How well do first-principles methods describe C4H10CdN6OS2 (P2/c)?

Volume. Calculations give 11.19 Å³/atom with r²SCAN+rVV10. In the lab it is 11.93 Å³/atom (294 K, diffraction).